DFT results

Si₃PCl (Pmn2₁) by HSE -> calculated E_gap 1.63 eV
SrCuSF (P4/nmm) by r²SCAN -> calculated E_gap 2.04 eV; vs expt.: band gap 3.1 eV
GaMoTe2 (F-43m) by r²SCAN+rVV10 -> calculated E_gap 0.00 eV
SrMn2P2 (I4/mmm) by HSE -> calculated E_gap 1.04 eV
CoGaO₃ (R3c), spin-paired calculation by r²SCAN+U -> calculated E_gap 2.19 eV
Zn₁₁Sn₃Ge₄Sb₂Te₁₀ (I4̄m2) by r²SCAN+rVV10 -> calculated E_gap 0.00 eV
Nb₂CoC₂ (I4/mmm) by r²SCAN -> calculated E_gap 0.00 eV
AgGaS₂ (Fd3̄m) by r²SCAN -> calculated E_gap 0.11 eV; vs expt.: AgGaS2 (I-42d): band gap 2.7 eV (77 K, photoluminescence excitation)
ScAl₃C₃ (P6₃/mmc) by HSE -> calculated E_gap 0.74 eV
NaLiS (P4/nmm) by r²SCANh -> calculated E_gap 4.47 eV
SrCrCoPdP₃ (Pc) by r²SCAN -> calculated E_gap 0.00 eV
CaPd₃ (P6₃/mmc) by r²SCAN -> calculated E_gap 0.00 eV